Simulation summary

Calculations on GaAlB2N4 (R3m) (at 3 GPa) with PET-OMAD-S (machine-learned potential) yield a mean atomic volume of 8.3 Å3/atom.

Calculations on antimony sulfobromide (C2/m) with PET-OMAD-S+D3(BJ) (machine-learned potential) yield a mean atomic volume of 24.2 Å3/atom. In the lab, SbSBr (Pnma) shows a volume of 26.01 Å³/atom (diffraction).

Calculations on TiGeSi2O8 (Immm) (under biaxial strain of +1.6% in the (001) plane) with PBEsol yield a mean atomic volume of 9.1 Å3/atom.

With PBEsol, we obtain for Sc4Zn3CdSn4 (Imm2) a mean atomic volume of 19.9 Å3/atom.

With HSE06, we obtain for ZnTeO4 (P2/c) (under biaxial strain of +1.2% in the (010) plane) a mean atomic volume of 11.4 Å3/atom.

Calculations on V3Mo2 (R-3m) with HSE06 yield a mean atomic volume of 13.9 Å3/atom.

Calculations on BaSrAsBr (R3m) with LDA yield a mean atomic volume of 33.4 Å3/atom.

Calculations on SrCa2CuN (P4/mmm) with PBEsol yield a mean atomic volume of 23.5 Å3/atom.

Calculations on Al2PSb (R3m) with PBEsol yield a mean atomic volume of 24.5 Å3/atom.

With LDA, we obtain for NaAg3HfSe4 (P-43m) a mean atomic volume of 25.5 Å3/atom.

With LDA, we obtain for L12 HfPt3 (Pm-3m) a mean atomic volume of 15.4 Å3/atom. Experiment gives HfPt3 (P63/mmc) a volume of 15.83 Å³/atom (diffraction).

Calculations on Rb2MgO2 (Ibam) with HSE06 yield a mean atomic volume of 19.2 Å3/atom.

Calculations on BeZn2Te3 (Imm2) with BLYP+U yield a mean atomic volume of 28.8 Å3/atom.

With r²SCAN, we obtain for L12 ZrAl3 (Pm-3m) (at 6 GPa) a mean atomic volume of 16.2 Å3/atom. When ZrAl3 (I4/mmm) at ambient pressure is measured, the volume is 17.26 Å³/atom (diffraction).

Calculations on Ge3Si11 (R3m) with GFN1-xTB (tight binding) yield a mean atomic volume of 22.4 Å3/atom.

Calculations on Na2PdC2 (P-3m1) (-2.4% uniaxial strain along [0001]) with HSE06 yield a mean atomic volume of 18.0 Å3/atom.

Calculations on CaMg2Se3 (Immm) with MS-B86bl yield a mean atomic volume of 23.1 Å3/atom.

With PBEsol, we obtain for Pb2Fe2OS2F2 (I4/mmm) (at 4 GPa) a mean atomic volume of 14.9 Å3/atom.

With r²SCAN+SOC, we obtain for Al3PAsSb (P3m1) a mean atomic volume of 24.1 Å3/atom.

Calculations on MgCu2SiS4 (Pmn2_1) (under biaxial strain of -3.6% in the (010) plane) with SevenNet-l3i5 (machine-learned potential) yield a mean atomic volume of 18.4 Å3/atom. In the lab, unstrained MgCu2SiS4 (Pmn21) shows a volume of 18.83 Å³/atom (293 K, diffraction).

Calculations on NiCu2Al (I4/mmm) with MACE-MPA-0 (machine-learned potential) yield a mean atomic volume of 12.0 Å3/atom.

With HSE06, we obtain for CaLaNi2Si4 (Amm2) (under biaxial strain of +2% in the (100) plane) a mean atomic volume of 17.8 Å3/atom.

With r²SCAN+rVV10, we obtain for HfZr2Ti3N6 (C2/m) a mean atomic volume of 10.7 Å3/atom.

With rigid-ion Morse (force field), we obtain for magnesium orthostannate (Pbam) a mean atomic volume of 11.2 Å3/atom.

With PET-OMat-S (machine-learned potential), we obtain for NbRu2In (Fm-3m) a mean atomic volume of 16.3 Å3/atom.

Calculations on 1T-hafnium disulfide (at 3 GPa) with PET-MAD-S 1.6+D3(BJ) (machine-learned potential) yield a mean atomic volume of 20.7 Å3/atom.

Calculations on Mg3ZnO4 (R-3m) with PET-OMat-S (machine-learned potential) yield a mean atomic volume of 9.8 Å3/atom.

With r²SCAN, we obtain for K4H2ClBr (P2/m) (+1.5% biaxial strain in the (001) plane) a mean atomic volume of 29.0 Å3/atom.

With HSE06, we obtain for Mn2AlSi2 (P-3m1) (remark: not the ground state) a mean atomic volume of 14.4 Å3/atom.

Calculations on Nb2Pt (I4/mcm) (at 12 GPa) with r²SCAN+SOC yield a mean atomic volume of 16.9 Å3/atom.

Calculations on GaAl3P2NAs (Pm) with r²SCAN yield a mean atomic volume of 18.1 Å3/atom.

Calculations on rhombohedral bismuth ferrite with SCAN+rVV10 yield a mean atomic volume of 12.2 Å3/atom. When it is measured, the volume is 12.46 Å³/atom (298 K, diffraction).